formula & symmetry & system & theory & remark & result & experiment \\
\hline
rock salt PbSe & No. 225 & (001) surface plane, 12.3 Å film & r2SCAN & - & electron affinity 3.3 eV & PbSe (Fm-3m): electron affinity 4.2 eV \\
NiGa2S4 & - & In substituting for Ga in a sheet, 1 in 8 & PBE & not the ground state & ionization energy 4.5 eV & - \\
α-Zr & No. 194 & (10$\bar{1}$1) surface plane, 12.1 Å film & LDA & - & work function 4.3 eV & Zr (P63/mmc): work function 3.9 eV (thermionic emission) \\
orthorhombic CuNiCo & No. 44 & (010) surface plane, 7.2 Å film & PBEsol & doubtful: it includes the strain energy of another functional's geometry & surface energy 2.8 J/m2 & - \\
orthorhombic GeS & Pnma & sheet, 1 layer & revPBE & - & computed smallest direct gap 1.810 eV & bulk GeS (Pnma): smallest direct gap 1.7 eV (single crystal, 20 K, photoreflectance) \\
HfO2 & - & (100) film, about 8 Å thick & r2SCAN & - & computed smallest direct gap 4.560 eV & - \\
orthorhombic Ti$_3$NbO$_8$ & No. 65 & neutral $\mathrm{V_{Ti}}$ defect (site 2 of 2), 24-atom cell, from the pure elements & optB88-vdW & doubtful: it includes the strain energy of another functional's geometry & formation energy 9.4 eV & - \\
InGaNSb & R3m & Co substituting for Ga, 1 in 7 & PBE & - & substitution energy -0.1 eV & - \\
ilmenite-type BiAgO$_3$ & - & - & PBEsol & - & formation energy -0.6 eV/atom & - \\
W2MoTe4Se2 & - & sheet & PET-MAD-S 1.6+D3(BJ) (machine-learned potential) & - & formation energy -0.2 eV/atom & - \\
SnO2 & I-4 & - & PBE & - & computed band gap 2.3 eV & SnO2 (tetragonal, P42/mnm): band gap 3.6 eV \\
trigonal AlIn$_5$N$_6$ & No. 157 & - & PET-OMAD-S (machine-learned potential) & - & volume 15 Å³/atom & - \\